Calculated properties

Crystal, Symmetry, System, Method, Remark, Result, lab value
CaNb2O6, C2/m, -, MACE-MPA-0 (machine-learned potential), -, bulk modulus B_0 90 GPa, -
WSe3 (tungsten selenide), "Im-3, cubic", -, DFT (r2SCAN), -, formation energy from the elements -0.20 eV per atom, -
Fr3CsBr4I4, "Amm2, orthorhombic", -, SOGGA, without LO-TO splitting, highest Γ-point phonon frequency 198 cm⁻¹, -
Pb4SeTe3, P4/mmm, -3% biaxial strain in the (110) plane, MACE-MPA-0 (machine-learned potential), -, ΔE vs. the undeformed cell 21.54 meV per atom; mean in-plane stress (negative in compression) -3.670 GPa, -
ScNbC2 (scandium niobium carbide), "R-3m, rhombohedral", -, DFT (r2SCAN), -, c-axis resistivity–mean free path product 29.76 10⁻¹⁶ Ω m², -
GeSi7, "P-43m, cubic", +2.4% uniaxial strain along [111], MACE-MPA-0 (machine-learned potential), -, ΔE vs. the undeformed cell 5.475 meV per atom; applied uniaxial stress (σ > 0 for tension) 3.483 GPa, -
Ca8SnGeP2, "I4/mmm, tetragonal", at 1 GPa, DFT (r2SCAN), -, DOS near E_F (about ±0.4 eV) 0.356 states/eV per atom, -
Na2InAsI6, "R3, rhombohedral", -, DFT-PBEsol, -, c13 13.75 GPa; c33 23.00 GPa; c44 9.99 GPa; Poisson's ratio (Voigt–Reuss–Hill average) 0.338; longitudinal acoustic velocity (polycrystalline average) 2.346 km/s; polycrystalline transverse sound velocity 1.159 km/s, -
PbCl2 (lead chloride), "Fm-3m, cubic", -, DFT (r2SCAN), -, highest Gamma-point phonon wavenumber of the calculated cell 179.6 cm⁻¹, -
WSi2 (tungsten silicide), "Fddd, orthorhombic", -, DFT-PBEsol, -, DOS near E_F (about ±0.2 eV) 0.311 states/eV per atom, -
Sb4Se4Br3Cl, Cm, -, r2SCAN+D3(BJ), -, volumetric mass density 5.053 g/cm^3; average nearest-neighbour interatomic distance 2.835 Å; length of lattice vector a 26.39 Å; b lattice parameter 4.009 Å; lattice parameter c 6.939 Å; β angle of the conventional unit cell 105.2 °, -
Mg4ZnCdS6 (magnesium zinc cadmium sulfide), "C2/m, monoclinic", -, WC, -, formation energy from the elements -1.25 eV per atom, -
Zr-Mn-Pd compound Zr3Mn2Pd, "P4/mmm, tetragonal", -, SevenNet-0 (machine-learned potential), -, G_Hill 38.32 GPa; Young's modulus (Voigt–Reuss–Hill average) 107.2 GPa; c11 227.9 GPa; c12 158.3 GPa; c13 143.7 GPa; c33 240.3 GPa, -
ZnPb3O4 (zinc lead oxide), "Pmm2, orthorhombic", -, r2SCAN+rVV10, without LO-TO splitting, highest Γ-point phonon frequency 527 cm⁻¹, -
monoclinic wolframite-type CuWO4, "P2/c, monoclinic", -, DFT-PBEsol, not the ground state, V/N 10.7 Å³/atom, CuWO4 (P-1): volume = 11.10 Å³/atom (diffraction)
RbCdYBr5Cl, P1, -, hybrid DFT (HSE06), -, V/N 37.9 Å³/atom, -
Ni-Cu-Al compound Ni2CuAl5, "Pm, monoclinic", -, hybrid DFT (HSE06), doubtful: it includes the strain energy of another functional's geometry, formation energy from the elements -0.33 eV per atom, -
AgAlCl3Br, "P1, triclinic", -, hybrid DFT (HSE06), -, calculated band-gap energy 4.94 eV, -
Hf2Ti2O (hafnium titanium oxide), "P-3m1, trigonal", -, hybrid DFT (HSE06), -, V/N 16.4 Å³/atom, -
ZrCu2Si2 (zirconium copper silicide), "I4/mmm, tetragonal", -, OFR2, -, DOS near E_F (about ±0.2 eV) 0.259 states/eV per atom, -
Pt2CuAs, Fm-3m, -, DFT-PBEsol, -, V/N 14.5 Å³/atom, -
Ba3SrCa4Sb4 (barium strontium calcium antimonide), "Amm2, orthorhombic", -, DFT-PBEsol, -, G_Hill 21.99 GPa; Young's modulus (Voigt–Reuss–Hill average) 53.90 GPa; highest Gamma-point phonon wavenumber of the calculated cell 221.0 cm⁻¹; energy relative to the composition-weighted average of SrCaSb and BaCaSb in their I4/mmm forms 3.785 meV per atom; Poisson's ratio (Voigt–Reuss–Hill average) 0.226; longitudinal acoustic velocity (polycrystalline average) 3.723 km/s, -
Al2Ga2PAs3, Pmm2, -, DD-RSH-CAM, -, calculated E_g^dir 2.099 eV, -
Ca2HgF6 (calcium mercury fluoride), "Immm, orthorhombic", -, GLLB-SC, -, average electron effective mass 0.91 m0, -